Task: estimate the r2SCAN result for tetragonal KAu₄Ga₆ (I4/mmm).
Answer: net moment 0.00 μB/atom

Q: What does HSE06 give for monoclinic Ga(SeO₄)F (C2/c)?
A: The net moment is 0.00 μB/atom.

Q: What does r2SCAN+rVV10 give for orthorhombic HgZn₂Al₂ (Immm)?
A: The net moment is 0.00 μB/atom.

Q: What does r2SCAN give for the (110) surface of cubic Ti₇MnFe₁₆Si₈ (Fm-3m)?
A: The surface energy is 2.65 J/m2.

Task: estimate the r2SCAN+rVV10 result for orthorhombic PtSnSb₂ (Immm).
Answer: volume 25.9 Å³/atom

Task: estimate the r2SCAN0 result for tetragonal NaHoF₄ (P4/nbm) (remark: 4f moments left out).
Answer: net moment 0.00 μB/atom

Q: What does r2SCAN's bands fitted to HSE06's (with spin-orbit coupling) give for rhombohedral GeTe (temperature: 600, bands: hse06, carriers: electrons, doping: 19)?
A: The band gap of the bands used, in HSE06 with spin-orbit coupling is 0.63 eV.

Q: What does r2SCAN give for trigonal TiV₃Mn₆Fe₈Si₆ (P-3m1)?
A: The volume is 11.0 Å³/atom.

Q: What does r2SCAN+rVV10 give for ZnInAsTe (R3m)?
A: The energy of formation is -0.44 eV/atom.

Q: What does r2SCAN, for the best-conducting or the mean polarisation give for monoclinic Y₄NbN₅ (C2/m)?
A: The energy of the lowest plasmon for the best-conducting or the mean polarisation is 1.84 eV.

Task: estimate the r2SCAN result for trigonal Ti₃Ta₂N₄ (P-3m1).
Answer: net moment 0.00 μB/atom

Task: estimate the r2SCAN result for the (100) surface of HfTiO4 (Pca21).
Answer: surface energy 1.40 J/m2

Q: What does PBEsol give for monoclinic Sn₃Ge (Cc)?
A: The energy of formation is 0.05 eV/atom.

Q: What does r2SCAN give for ilmenite (FeTiO₃)?
A: The volume is 10.3 Å³/atom.
Experiment gives it a volume of 10.53 Å³/atom (diffraction).

Q: What does r2SCAN give for cubic Ta₂NbRh (Fm-3m)?
A: The width of the hyperbolic range of photon energy is 0.00 eV, the chroma C* is 3, the lightness L* is 87, the redness a* is -3, the yellowness b* is 2 and the least plasma energy over polarisations is 3.92 eV.

Q: What does r2SCAN give for the (011) surface of Rh6Sn5Bi (P21/m)?
A: The work function is 4.44 eV.

Task: estimate the r2SCAN+rVV10 result for rhombohedral SnSb₂Te₄ (R-3m).
Answer: energy of formation -0.17 eV/atom

Q: What does r2SCAN give for trigonal La₆AgIn₃Se₁₄ (P3)?
A: The energy of formation is -1.69 eV/atom.

Q: What does r2SCAN+rVV10 give for orthorhombic CsGaSb₄ (Pnma)?
A: The energy of formation is -0.34 eV/atom.

Task: estimate the r2SCAN+rVV10 result for Ba2HfNbO6 (Fm-3m).
Answer: net moment 0.00 μB/atom

Q: What does r2SCAN give for rhombohedral InMo₂Se₄ (R-3m)?
A: The net moment is 0.00 μB/atom.

Q: What does r2SCAN give for the (041) surface of orthorhombic Hf₂TiPt₃Zn₃ (Cmcm)?
A: The surface energy is 1.83 J/m2.

Q: What does DD-RSH-CAM with spin-orbit coupling give for hexagonal Ba₃Y₄O₉ (P6₃22)?
A: The calculated excess of the least direct gap over the band gap by DD-RSH-CAM is 0.15 eV.

Task: estimate the r2SCAN result for tetragonal Al₃Ti₈O₁₆ (P-4m2) (wavelength: 633, thickness: 10).
Answer: reflectance at 633 nm 15 %, plasmonic quality −ε1/ε2 at 633 nm 0.00, lightness L* 51, redness a* -9, yellowness b* 18 and chroma C* 20